Task: estimate the r2SCAN result for orthorhombic CuPd₅V₂ (Cmmm).
Answer: V/N 14.2 Å³/atom

Q: What does r2SCAN give for monoclinic NZr₂ (C2/c) (no spin)?
A: The ρ_calc is 6.73 g/cm^3, the atomisation energy per atom is 6.73 eV per atom and the Fermi-level density of states is 0.646 per eV per atom.

Q: What does r2SCAN give for trigonal Ca₂Nb₃O₁₈W₃ (P-3m1)?
A: The rigidity modulus is 79.8 GPa and the tensile modulus is 182 GPa.

Task: estimate the r2SCAN result for Fe3Se4 (C2/m).
Answer: V/N 20.6 Å³/atom
Measurements on it find a volume of 17.70 Å³/atom (diffraction).

Q: What does r2SCAN give for Y2O2(CN2) (P-3m1)?
A: The ρ_calc is 4.26 g/cm^3, the E_hull (compound itself excluded from the hull) is -66 meV per atom and the atomisation energy per atom is 6.84 eV per atom.

Task: estimate the r2SCAN+rVV10 result for orthorhombic AsMnTbTe (Pmmn) (remark: 4f moments left out).
Answer: largest local moment 3.95 Bohr magnetons, magnetization 0.00 T and energy by which FM order is favored over the best competing order -413 meV per magnetic atom

Q: What does r2SCAN+rVV10 give for triclinic FeP₅Si₃ (P1)?
A: The E_form is -0.24 eV per atom.

Task: estimate the r2SCAN result for CuSiO (Cmcm).
Answer: E_form -1.19 eV per atom